DFT results

* GeSi [P4̄m2], Sn on the Ge site (next to 2 Ge and 2 Si), 1/32 substitution: HISS calculated widest gap near the Fermi level 1.157 eV, calculated gap between filled and empty levels 1.157 eV; vs lab value: Si0.5Ge0.5 (alloy, amorphous): optical gap = 1.45 eV (film, hydrogenated a-Si,Ge:H, about 50 at.% Ge, glow discharge, Tauc plot)
* cubic perovskite KTO, W on the K site, 1/8 substitution: HSE06 (remark: doubtful: the moment doesn't fit the electron count, so bands are partly filled on this k-mesh) calculated widest gap near the Fermi level 2.361 eV, calculated gap between filled and empty levels 0.000 eV, net spin moment of the cell 3.75 μB, largest spin moment on one atom 3.010 μB; vs lab value: KTaO3 (Pm-3m): band gap = 3.6 eV (n-type)
* digallium pentatelluride (Ga₂Te₅) [I4/m], In on the Ga site, 1/8 substitution: TM calculated widest gap near the Fermi level 1.185 eV, calculated gap between filled and empty levels 1.185 eV; vs lab value: Ga2Te5 (I4/m): smallest direct gap = 1.36 eV (film, optical absorption corrected for scattering)
* Ge₄O₉Sn [C2], neutral interstitial Cu atom, 28-atom host supercell: HLE17 calculated widest gap near the Fermi level 1.863 eV, calculated gap between filled and empty levels 0.475 eV
* Ba6Ni5O15 [R32], Y substituting for Ba (8-fold site), 1 in 6: M06-SX calculated widest gap near the Fermi level 3.139 eV, calculated gap between filled and empty levels 3.139 eV, net spin moment of the cell 5 μB, largest spin moment on one atom 1.999 μB
* Rb2LiTiCl6 [P-3m1], neutral Rb vacancy, 30-atom cell: BEEF-vdW calculated widest gap near the Fermi level 2.171 eV, calculated gap between filled and empty levels 0.000 eV
* Zn7SeTe6 [R3m], Sb substituting for Te (site 4 of 6), 1 in 18: HSE06 (remark: doubtful) calculated widest gap near the Fermi level 1.330 eV, net spin moment of the cell 0.000 μB, largest spin moment on one atom 0.000 μB
* Hg₃S₆Se₂Zn₅ [P3m1]: HSE06 calculated widest gap near the Fermi level 0.700 eV, calculated gap between filled and empty levels 0.700 eV
* M-type LuTaO4 [C2/c], Te substituting for Lu, 1 in 4: PBEsol calculated widest gap near the Fermi level 3.053 eV, calculated gap between filled and empty levels 0.000 eV
* Al₇InP₈ [Cm]: HSE06 calculated widest gap near the Fermi level 1.693 eV, calculated gap between filled and empty levels 1.693 eV
* thortveitite (scandium disilicate), C on the Si site, 1/6 substitution: HSE06 calculated widest gap near the Fermi level 5.996 eV, calculated gap between filled and empty levels 5.996 eV
* La₄N₂Se₃ [C2/c]: WC calculated widest gap near the Fermi level 1.569 eV, calculated gap between filled and empty levels 1.569 eV